Calculated properties

Li10SiP2Se12 in P42mc, +1% uniaxial strain along [100], other dimensions held / HSE06 / calculated smallest valence-to-conduction band gap at the same k-point 2.576 eV / strain energy Es 0.254 meV per atom / stress along the uniaxial loading direction (positive for tension) 0.359 GPa
CaPdAgSn2 in F222, I-4m2 order / SevenNet-l3i5 (machine-learned potential) / volume 24 Å³ per atom
1T-PtS2 / LDA (remark: doubtful: it relaxed to a cell whose proportions differ from the given one's by over 8%) / volume 17 Å³ per atom; vs expt.: volume 18.26 Å³/atom (diffraction)
rocksalt PuSb / PBEsol / total magnetic moment per atom 2.5 μ_B/atom; vs expt.: saturation moment per atom 0.34 μB (single crystal, 5 K, SQUID magnetization)